[PBE+D3(BJ)] In₈Te₂Se₃S₃ [P3m1], substitutional lead on the indium site (site 6 of 8), 12.5% Pb (remark: doubtful: the moment doesn't fit the electron count, so bands are partly filled on this k-mesh): net spin moment of the cell = 0.714 μB, largest spin moment on one atom = 0.166 μB
[GGA-PBE] TaW₃Ag(010) slab [Cm], 4.6 Å film: density of states within about 0.2 eV of the Fermi level = 1.049 states/eV per atom
[r2SCAN+D3(BJ)] InGa₂P₃ [I-4m2], neutral vacant indium site, 30-atom cell: net spin moment of the cell = 1.074 μB, largest spin moment on one atom = 0.117 μB
[GGA-PBEsol] In₂Ga₂BAlAs₆ [Cm]: mean distance from Ga to its 4 nearest neighbours = 2.453 Å, mean distance from B to its 4 nearest neighbours = 2.186 Å
[PBE+D3(BJ)] beta-trigermanium tetranitride(0001) slab, 4.7 Å film: electron affinity = 5.88 eV
[GGA-PBE] MoRu2Co [P4/mmm], neutral Co vacancy, 32-atom cell, from the pure elements: defect formation energy = 2.60 eV
[WC] Ga₃AsSb₂ [P3m1], substitutional selenium on the antimony site (site 2 of 2), 1 in 8 (remark: doubtful: it includes the strain energy of another functional's geometry): substitution energy = -0.22 eV
[GFN1-xTB (tight binding)] Si₅Ge₃ [P-43m]: highest zone-centre vibration of the computed cell = 411.8 cm⁻¹, energy of mixing from Ge and Si in the Fd-3m structure = -68.48 meV/atom
[HSE06@PBE] B₂AsSb(11-20) slab [R3m], 8.9 Å film: electron affinity = 4.19 eV
[SevenNet-l3i5 (machine-learned potential)] TaSiC₂(11-20) slab [P3m1], 4.8 Å film: surface energy = 1.70 J/m²
[PBE+rVV10L] CrCTe [Pmn2₁]: density of states within about 0.4 eV of the Fermi level = 0.410 states/eV per atom, spin polarisation near the Fermi level = 48.76 %, largest spin moment on one atom = 2.383 μB
[PET-OMAD-S (machine-learned potential)] Ta₃Ge₄Si₂ [C222]: shear modulus (Hill average) = 114.2 GPa, Young's modulus (Hill average) = 278.8 GPa
[GGA-PBEsol] Heusler-type trimanganese silicide (remark: doubtful): net moment = 0.27 μB per atom
[DFT-LDA] Nb₄CP₃ [P3m1], neutral vacant niobium site (site 6 of 8), 48-atom cell: density of states within about 0.4 eV of the Fermi level = 0.447 states/eV per atom
[GFN1-xTB (tight binding)] MoWS₄ [P-6m2], under -0.5% of biaxial strain in the (0001) plane: calculated widest gap near the Fermi level = 1.334 eV, calculated gap between filled and empty levels = 1.334 eV [experiment: unstrained MoWS4 (alloy, P63/mmc): band gap 1.4 eV (photoluminescence at ambient conditions)]
[GGA-PBEsol] GeSiN2O [P21], Ga substituting for Si, 1 in 6: net spin moment of the cell = 1 μB, largest spin moment on one atom = 0.138 μB
[r2SCAN+rVV10] BiSbSeTe₂ [P1], neutral vacant selenium site (3-fold site), 30-atom cell, from the pure elements (remark: doubtful: it includes the strain energy of another functional's geometry): defect formation energy = 1.66 eV
[GGA-PBEsol] CoCuGa₃(11-20) slab [P3m1], 8.2 Å film: density of states within about 0.2 eV of the Fermi level = 0.480 states/eV per atom
[r2SCAN+rVV10] Ta₂NbSi₆(001) slab [C222], 6.6 Å film (remark: doubtful: it includes the strain energy of another functional's geometry): surface energy = 2.78 J/m²
[GGA-PBE] Ti₄Al₂CN [P-3m1], neutral carbon-on-nitrogen antisite defect, 32-atom cell, from the pure elements: defect formation energy = 1.58 eV
[r²SCAN] Sn₂SbBr(11-20) slab [P-6m2], 4.3 Å film: ionization potential = 4.72 eV
[LAK] GaAlN₂ [P1], substitutional carbon on the nitrogen site (site 3 of 6), 1 in 12 (remark: doubtful: it includes the strain energy of another functional's geometry): substitution energy = 4.66 eV
[PET-OMat-S (machine-learned potential)] NbW2MoS8 [P3m1], neutral S vacancy (site 3 of 8), 36-atom cell, from the pure elements (remark: doubtful: it includes the strain energy of another functional's geometry): defect formation energy = 2.07 eV
[GGA-PBEsol] SnGeO₄ [P2₁/c]: calculated band gap = 0.97 eV